Computed values

* hexagonal TaWO$_4$ (P$\bar{6}$m2), -1.5% equibiaxial strain in (0001): rVV10 mean atomic volume 12 Å³/atom
* cubic MgAg$_2$Al (Fm$\bar{3}$m): DFT-LDA density of states N(E) averaged over approximately E$_F$ ± 0.2 eV 0.200 states/eV per atom, mean Fermi velocity ⟨v$_F$⟩ 13.53 10⁵ m/s
* cubic sodium iodide (NaI) (Fm$\bar{3}$m): GW (G0W0 from PBE) theoretical band gap 5.8 eV; vs experiment: band gap = 5.9 eV (at an uncertain temperature)
* monoclinic InAuS$_3$ (C2/c): r2SCAN meta-GGA mean atomic volume 22 Å³/atom
* tetragonal MgGd$_2$Ge$_2$ (P4/mbm), +1.5% uniaxial deformation along [001]: GGA-PBE unit-cell edge length a 7.315 Å, c-axis lattice parameter 4.353 Å, mass density 6.902 g/cm^3, average distance from each atom to its closest neighbor 2.799 Å, shortest Ge nearest-neighbour distance 2.549 Å, longest Ge–X distance (X = first-shell neighbor) 2.549 Å; vs experiment: unstrained MgGd2Ge2 (P4/mbm): a = 7.291, c = 4.283 Å (diffraction)
* monoclinic In$_3$Au$_5$O$_4$ (Cm): rev-vdW-DF2 mass density 9.927 g/cm^3, average distance from each atom to its closest neighbor 2.093 Å, unit-cell edge length a 6.610 Å, lattice parameter b 6.893 Å, c-axis lattice parameter 10.26 Å, conventional-cell β 94.21 °
* CoNi3GeSi3 (Pm), at 3 GPa: GGA-PBEsol unit-cell edge length a 5.175 Å, lattice parameter b 3.238 Å, c-axis lattice parameter 5.653 Å, mass density 6.870 g/cm^3, average distance from each atom to its closest neighbor 2.263 Å, shortest Ge nearest-neighbour distance 2.301 Å
* rhombohedral LaYAl$_2$O$_6$ (R32), -0.5% equibiaxial strain in (0001): revPBE strain-induced change in total energy 0.696 meV per atom, average in-plane stress (σ$_{xx}$ + σ$_{yy}$)/2 (tensile > 0) -2.077 GPa
* NiAl2 (P-3m1): GGA-PBEsol density of states N(E) averaged over approximately E$_F$ ± 0.2 eV 0.407 states/eV per atom, direction-averaged Drude plasma frequency 6.287 eV, intraband plasma frequency ω$_p$ (E ∥ ab) 6.238 eV, ħω_p,c 6.383 eV, direction-averaged ρλ 9.654 10⁻¹⁶ Ω m², resistivity–mean free path product in the basal plane 10.10 10⁻¹⁶ Ω m²
* cubic ordered Al$_{0.25}$Ga$_{0.75}$Bi (P$\bar{4}$3m), using the AlGa$_3$Sb$_4$ cell parameters: GGA-PBE (remark: doubtful) density of states N(E) averaged over approximately E$_F$ ± 0.2 eV 0.048 states/eV per atom
* orthorhombic Ga$_2$AlSb$_3$ (Imm2): vdW-DF-cx mean atomic volume 30 Å³/atom
* tetragonal RuNiCu$_3$ (I4mm): GGA-PBE (remark: doubtful) c-axis resistivity–mean free path product 19.29 10⁻¹⁶ Ω m²